| Compound | Symmetry | System | Functional | Remark | Result | experiment |
|---|---|---|---|---|---|---|
| Sr2KAsI2 | No. 187 | - | HSE06@PBE | - | calculated Eg (direct) 1.694 eV | - |
| AlNi3Li4O8 | No. 166 | - | r2SCAN | - | largest on-site spin moment 1.000 μB | - |
| W2MoSi6 | C222 | +0.8% uniaxial strain along [100] | PET-OMAD-S (machine-learned potential) | - | volume 13.3 Å³ per atom | - |
| 1T-palladium ditelluride | - | under uniaxial strain of +1% in the [1-100] direction | MACE-MPA-0 (machine-learned potential) | - | lowest zone-centre optic mode frequency (negative when imaginary) 61.67 cm-1 | - |
| ReW3 | No. 10 | biaxially strained by +2% in the (001) plane | PBEsol | - | volume 15.8 Å³ per atom | - |
| β-strontium disilicide | No. 141 | biaxially strained by +1.5% in the (001) plane | PBEsol | - | cell length a 4.464 Å; c 13.68 Å; density ρ 3.502 g cm⁻³; mean NN distance 2.610 Å; shortest Si–neighbor distance in the first coordination shell 2.327 Å; longest Si bond length in the first coordination shell 2.486 Å | SrSi2 (α-ThSi2 type, I41/amd): density 3.51 g/cm³ (high-pressure high-temperature synthesised form, X-ray diffraction); unstrained SrSi2 (I41/amd): a = 4.438, c = 13.83 Å |
| SbBiSeTe2 | No. 160 | - | PBE+D3(BJ) | - | volume 30.7 Å³ per atom | - |
| AlGaIn2S6 | No. 187 | - | PBEsol | - | hole eff. mass (directional harmonic avg.) 0.785 m₀ | - |
| MoGePt | No. 107 | - | MACE-MPA-0 (machine-learned potential) | doubtful: it relaxed to a cell whose proportions differ from the given one's by over 8% | volume 15.2 Å³ per atom | - |
| Ti3ZrO8 | No. 8 | under uniaxial strain of +1% in the [100] direction | PBEsol | - | energy difference ΔE with respect to the unstrained lattice 0.311 meV/atom; σ_uniaxial (tensile > 0) 0.984 GPa | - |
| Zn2CdMg2O5 | No. 160 | under uniaxial strain of -1.5% in the [0001] direction | r2SCAN | - | hole eff. mass (directional harmonic avg.) 0.903 m₀; energy difference ΔE with respect to the unstrained lattice 1.700 meV/atom; σ_uniaxial (tensile > 0) -2.776 GPa | - |
| delafossite AgInO2 | R-3m | -2.4% biaxial strain in the (10-10) plane | HSE06+D4 | - | calculated Eg (direct) 2.765 eV | unstrained AgInO2 (3-layer polytype, R-3m): smallest direct gap 3.0 eV (powder, diffuse reflectance) |